compound  space group  system  method  remark  result  measured
Li4OBr2  I4/mmm  -1% biaxial strain in the (110) plane  r2SCAN  -  calculated smallest direct gap 5.801 eV  -
FeCo3Ni3  I4mm  -  EAM (force field)  -  lowest optical phonon at the zone centre (negative if imaginary) 92.01 cm⁻¹  -
CaZr2Mo  P4/mmm  -  revTPSS  -  density of states within about 0.2 eV of the Fermi level 0.938 states/eV per atom; mean Fermi velocity 2.397 10⁵ m/s  -
WMo2CrC4  Pmm2  Pmm2 site ordering, fraction of unlike pairs = 22%  r2SCAN  -  density of states within about 0.4 eV of the Fermi level 0.246 states/eV per atom; energy relative to the Pmm2 order with 44% unlike pairs 0.742 meV/atom  -
Cu2CdGeS3Se  Cm  -  PBEsol  -  volume 20.1 Å³ per atom  -
Ba2OTe  P4/nmm  -  HSE06  -  lattice constant a 5.059 Å; lattice constant c 10.04 Å; density 5.404 g/cm³; longest distance from Ba to its first shell of neighbours 2.681 Å  a = 5.034, c = 9.944 Å (200 K, diffraction)
Ta3Mo4  I4mm  -  r2SCAN-L  -  density of states within about 0.2 eV of the Fermi level 0.577 states/eV per atom  -
ilmenite-type ZnSiO3  -  +3.6% strain along [0001], no Poisson relaxation  PBEsol  -  energy relative to the unstrained cell 9.895 meV/atom; uniaxial stress, positive in tension 9.617 GPa  -
Sc4GeTe3  Pm-3m  biaxially strained by +2% in the (001) plane  PBEsol  -  volume 24.1 Å³ per atom  -
K2Ag2CuPdS4  Cm  -  r2SCAN+D3(BJ)  doubtful: it includes the strain energy of another functional's geometry  formation energy -0.60 eV per atom  -
As4SeS2  R-3m  -  HSE06  doubtful: it includes the strain energy of another functional's geometry  formation energy 0.02 eV per atom  -
PtCo8  I4/mmm  -  r2SCAN  -  magnetic moment 1.70 μB per atom  -
Ta3Fe2Au  P4/mmm  -  BLYP  doubtful: it includes the strain energy of another functional's geometry  formation energy -0.02 eV per atom  -
RbIF  I4/mmm  -  WC  -  volume 28.8 Å³ per atom  -
Hf3CdC2  P63/mmc  biaxially strained by +2.4% in the (11-20) plane  PET-OMAD-S (machine-learned potential)  -  volume 16.1 Å³ per atom  -
Co5O8  F-43m  -  PET-OMat-S (machine-learned potential)  without LO-TO splitting  highest zone-center phonon 600 cm⁻¹  -
Ru2Ir9Co  P4/mmm  biaxially strained by +2.4% in the (001) plane  PBEsol  doubtful  largest spin moment on one atom 0.685 μB  -
SrCaPt2O6  C2/m  -  SevenNet-0 (machine-learned potential)  -  shear modulus (Hill average) 59.18 GPa; Young's modulus (Hill average) 155.5 GPa; Poisson's ratio (Hill average) 0.314; longitudinal speed of sound in a polycrystal 5.133 km/s; transverse speed of sound in a polycrystal 2.675 km/s; elastic Debye temperature 385.8 K  -
LiNbIrTl  F-43m  -  vdW-DF-C09  -  bulk modulus 166 GPa  -
SnSeTe  P3m1  -  optB88-vdW  -  volume 29.5 Å³ per atom  -
Ti3SbO2  P-3m1  -  r2SCAN  -  volume 12.9 Å³ per atom  -
CuSiF6  P-31c  -  SevenNet-l3i5 (machine-learned potential)  -  volume 11.0 Å³ per atom  -
hexagonal CdTe  -  under +2.4% shear between [11-20] and [1-100]  rSCAN  -  electron effective mass 0.09 electron masses  unstrained CdTe (F-43m): electron mass = 0.1 m_e (298 K)
Cr4CP3  C2  under an applied pressure of 8 GPa  r2SCAN  -  density of states within about 0.4 eV of the Fermi level 0.581 states/eV per atom  -
TlGaF6  R-3  -  PBEsol  -  formation energy -2.21 eV per atom  -
CrPt5P  P4/mmm  uud state  LDA  -  magnetic moment 0.14 μB per atom  -
CH4N2Se  Pmc21  under +3.6% shear between [100] and [001]  HSE06+D3  -  electron effective mass 1.79 electron masses  -
V4C2GaSn  P-6m2  -  SCAN+rVV10  doubtful: it includes the strain energy of another functional's geometry  formation energy -0.50 eV per atom  -
Mg4PdCu2  R-3m  -  MACE-MPA-0 (machine-learned potential)  -  shear modulus (Hill average) 27.56 GPa; Young's modulus (Hill average) 70.67 GPa; elastic constant C11 95.38 GPa; elastic constant C12 47.32 GPa; elastic constant C13 28.30 GPa; elastic constant C33 90.67 GPa  -
Sr2YO3F  P4/nmm  -  r2SCAN  -  hole mass (harmonic mean over directions) 1.163 m_e  -
PtTeSe  P-3m1  -  rVV10  -  bulk modulus 55 GPa  -
KCuF6  R-3  -  r2SCAN  doubtful  electron effective mass 6.03 electron masses  -